An As substitutional on S in MoSSe [P6̄m2, #187] (substitution level 1/8) was studied in PBE+D3(BJ), where its substitutional energy equals 1.70 eV.
Within HSE06, ordered Ta₀.₅Nb₀.₅Te₄ [P422, #89] (remark: doubtful: it includes the strain energy of another functional's geometry) is found to have a mixing energy relative to NbTe₄ and TaTe₄ in the P4/mcc structure of -3.274 meV atom⁻¹.
A sheet of PbSeO₃ [P2₁/m, #11] (N = 2 layers) was studied in LDA, where its CBM depth below vacuum equals 3.09 eV.
The (112̄0) facet of AlCu [R3̄m, #166] (thickness t = 4.1 Å) was studied in PBEsol, where its mean distance to the closest neighbouring atom equals 2.548 Å, its separation of the film's two opposite outermost atomic planes equals 2.874 Å and its shortest interatomic distance equals 2.499 Å.
Within PBEsol, a Mg substitutional on Al (site 2 of 2) in InGa₃Al₂N₆ [P3m1, #156] (substitution level 1/6) is found to have an a-axis length of 3.222 Å, a cell length c of 15.82 Å, an avg. dopant–NN distance (4 neighbors) of 2.075 Å and a volume change per atom of 1.280 %.
Within PBE, a neutral Mo antisite on the Cr site in WMo₂CrN₄ [P3̄m1, #164] (32-atom host supercell, chemical potentials taken from the elemental phases) is found to have a defect formation enthalpy ΔHf of 0.47 eV.
Within PBE, the (110) surface of Ti [Fm-3m] (14.3 Å film) (remark: doubtful: it includes the strain energy of another functional's geometry) is found to have an E_surf of 1.86 J/m2. Experimentally, Ti (phase not stated) has a mean surface energy of 1.7 J/m² (high temperature, printed temperature unit doubtful).
The (100) facet of AgCuIn₂S₄ [I4̄, #82] (thickness t = 11.2 Å) was studied in r2SCAN (remark: doubtful: it includes the strain energy of another functional's geometry), where its E_surf equals 0.89 J/m2.
The (110) facet of antifluorite Na₂S (thickness t = 13.9 Å) was studied in revPBE+D3, where its CBM depth below vacuum equals 2.08 eV.
Within MACE-MPA-0 (machine-learned potential), AlIn3Sb3As [R3m] is found to have an incompressibility of 46 GPa.
The (010) surface of In2AlP3 [Imm2] (18.2 Å film) was studied in PW91, where its CBM depth below vacuum equals 4.06 eV.
NaBiZrTiO₆ [Cm, #8] was studied in MACE-MPA-0 (machine-learned potential), where its V/N equals 17.0 A^3/atom.
Within r2SCAN, beta-KBiS₂ is found to have an a-axis length of 4.128 Å, a cell length c of 22.20 Å, a volumetric mass density of 4.749 g/cm^3, a mean distance to the closest neighbouring atom of 2.940 Å and a shortest interatomic distance of 2.854 Å. In the lab, it shows a = 4.12, c = 22.09 Å (single crystal, single-crystal X-ray diffraction).
A Sb substitutional on Se (site 3 of 3) in ordered In₀.₂₅Ga₀.₇₅Se₀.₇₅S₀.₂₅ [P3m1, #156] (substitution level 1/12) was studied in PBE+D3 (remark: doubtful: the moment doesn't fit the electron count, so bands are partly filled on this k-mesh), where its total magnetization of the cell equals 0.508 μ_B and its highest spin magnetic moment among all atomic sites equals 0.144 μ_B.
A Sb substitutional on Mo (next to 2 S and 4 Te) in ordered MoS₁.₅Te₀.₅ [Imm2, #44] (substitution level 1/8) was studied in PBE+D3(BJ), where its a-axis length equals 3.180 Å, its unit-cell parameter b equals 25.84 Å, its cell length c equals 5.757 Å, its avg. dopant–NN distance (6 neighbors) equals 2.781 Å and its volume change per atom equals 3.406 %.
A N substitutional on O (next to 1 Mo) in ordered W₀.₅Mo₀.₅O₃ [P4/nmm, #129] (substitution level 1/24) was studied in HSE03, where its computed width of the largest electronic gap close to EF equals 0.918 eV, its computed energy gap between occupied and unoccupied states equals 0.000 eV, its total magnetization of the cell equals 1 μ_B and its highest spin magnetic moment among all atomic sites equals 0.372 μ_B.
The (100) facet of Ta₃WN₄ [Imm2, #44] (thickness t = 5.8 Å) was studied in r2SCAN, where its work function φ equals 4.57 eV.
Within PBEsol, the (010) surface of Ba2Sn [Pnma] (8.3 Å film) is found to have a work function φ of 2.73 eV.
Within PBEsol, a neutral As antisite on the Mn site in LiMnAs [P4/nmm, #129] (24 atoms/cell) is found to have a N(E) within ~0.4 eV of EF of 0.307 states/eV per atom, a spin polarization ratio near the Fermi energy of -26.67 %, a total magnetization of the cell of 4.168 μ_B and a highest spin magnetic moment among all atomic sites of 3.419 μ_B.
Within HSE06, wolframite-type ScNbO₄ is found to have a computed band-gap energy of 5.13 eV. Measurements on it find a band gap of 4.8 eV (monoclinic wolframite-type, powder, UV-vis diffuse reflectance).
The (110) facet of Ti₄AgCu [P4/mmm, #123] (thickness t = 8.2 Å) was studied in PBEsol, where its work function φ equals 3.97 eV.
Si substituting for As (next to 4 Ga) in Ga5AlP3As3 [P1] (1 in 9) was studied in PBEsol, where its substitutional energy equals 1.43 eV.
Within PBE, a Ga substitutional on Zn in ordered Hg₀.₅Zn₀.₅S₀.₅Se₀.₅ [P3m1, #156] (substitution level 1/9) is found to have a computed energy gap between occupied and unoccupied states of 0.000 eV.
A sheet of Sn2SeTe [P21/m] (2 layers) was studied in rev-vdW-DF2, where its ionisation energy equals 4.43 eV.
NiAgAl₂ [C2/m, #12] was studied in vdW-DF (remark: doubtful: it includes the strain energy of another functional's geometry), where its E_f equals -0.16 eV atom⁻¹.
A neutral N vacancy (site 4 of 7) in W6MoN7 [Cm] (42-atom cell) was studied in PBE, where its mean radial displacement of the defect's first coordination shell (positive outward) equals -0.034 Å and its maximum host-atom displacement equals 0.101 Å.
Within r2SCAN, a sheet of ordered As₂Se₁.₅S₁.₅ (remark: doubtful) is found to have a CBM depth below vacuum of 3.77 eV.
Within LDA, SnSSe [Cm, #8] (remark: doubtful) is found to have a conduction-band effective mass of 0.30 mₑ.
LaAgO₂ [R3̄m, #166] was studied in PBE, where its E_f equals -2.20 eV atom⁻¹.
Within HSE06+D3(BJ)-ATM, the (100) facet of matlockite-type SmOCl (thickness t = 3.9 Å) is found to have a magnetic moment per atom of 1.67 μB/atom.
TaTi₃Si₄ [Pmmm, #47] was studied in PBEsol, where its a-axis length equals 3.554 Å, its unit-cell parameter b equals 4.314 Å and its cell length c equals 7.557 Å.
The (110) facet of PtAl [P4/mmm, #123] (thickness t = 6.8 Å) was studied in PBEsol, where its work function φ equals 4.87 eV.